- Cu2Sn3ZnO6 in P4mm, at the lattice parameters of Cd2Sn3ZnO6: rVV10 N(E) within ~0.4 eV of E_F 0.425 states/eV per atom
- SrPd6Bi in Cmmm: vdW-DF3-opt1 N(E) within ~0.4 eV of E_F 0.468 states/eV per atom
- D88 Mn5Ge3, +2.4% isotropic strain within the (0001) plane: PBEsol N(E) within ~0.4 eV of E_F 0.778 states/eV per atom, spin polarization P close to the Fermi level -5.30 %, largest single-site spin moment (m_max) 2.936 μ_B, E_strained − E_unstrained 16.38 meV/atom, average in-plane stress (σ_xx + σ_yy)/2 (tensile > 0) 8.321 GPa [observed: unstrained Mn5Ge3 (hexagonal D8_8 Mn5Si3-type, P63/mcm): ordered moment = 2.6 μB (for Mn, magnetometry)]
- Lu6Se5 in C2/m, +1.6% isotropic strain within the (001) plane: SOGGA N(E) within ~0.4 eV of E_F 0.565 states/eV per atom
- VMo2TaSe8 in P3m1, [11-20] axis strained by +1.5%, remaining dimensions unchanged: mBEEF N(E) within ~0.4 eV of E_F 0.173 states/eV per atom, spin polarization P close to the Fermi level 6.59 %, largest single-site spin moment (m_max) 1.347 μ_B
- Rb2MnFeC6N6 in Fm-3m, +1% uniaxial strain along [111]: optB86b-vdW+SOC N(E) within ~0.4 eV of E_F 0.266 states/eV per atom, largest single-site spin moment (m_max) 0.872 μ_B, max. abs. orbital moment on a single atom 0.070 μ_B
- Mn3Fe3PdNi in Cmcm: PBEsol N(E) within ~0.4 eV of E_F 1.139 states/eV per atom, spin polarization P close to the Fermi level 16.09 %, largest single-site spin moment (m_max) 2.844 μ_B, total-energy difference E − E(ordered C2/m) -19.30 meV/atom
- PtAuAg10 in Cm, [010] axis strained by +1.6%, remaining dimensions unchanged: r²SCAN N(E) within ~0.4 eV of E_F 0.278 states/eV per atom, E_strained − E_unstrained 2.404 meV/atom, uniaxial stress σ (positive in tension) 2.782 GPa
- Rh2MnIn in P4/mmm, magnetic configuration: parallel: HSE06 N(E) within ~0.4 eV of E_F 0.212 states/eV per atom, spin polarization P close to the Fermi level 9.87 %, largest single-site spin moment (m_max) 4.163 μ_B
- Pt3ZrTeSe7 in P3m1, at p = 1 GPa: r²SCAN+rVV10 N(E) within ~0.4 eV of E_F 0.258 states/eV per atom
- Ta3Nb2CrC6 in P3m1: r²SCAN N(E) within ~0.4 eV of E_F 0.305 states/eV per atom, spin polarization P close to the Fermi level -2.23 %, largest single-site spin moment (m_max) 2.496 μ_B
- Co8BC3 in C2/m, FM ordering: PBEsol N(E) within ~0.4 eV of E_F 1.093 states/eV per atom, spin polarization P close to the Fermi level -7.26 %, largest single-site spin moment (m_max) 0.091 μ_B
- Ta11Cr in Cmmm, at p = 4 GPa: PBEsol N(E) within ~0.4 eV of E_F 1.229 states/eV per atom
- FePt3Pd12 in P4/mmm: r²SCAN N(E) within ~0.4 eV of E_F 1.148 states/eV per atom, spin polarization P close to the Fermi level -25.70 %, largest single-site spin moment (m_max) 3.504 μ_B
- WZrSe3Te in P-3m1, at the lattice parameters of WMoSe3Te: rev-vdW-DF2 N(E) within ~0.4 eV of E_F 0.364 states/eV per atom
- Ni10SnSiSe4 in Cmmm, [001] axis strained uniaxially by -0.8%: r²SCAN+rVV10 N(E) within ~0.4 eV of E_F 0.571 states/eV per atom, E_strained − E_unstrained 0.346 meV/atom, uniaxial stress σ (positive in tension) -1.016 GPa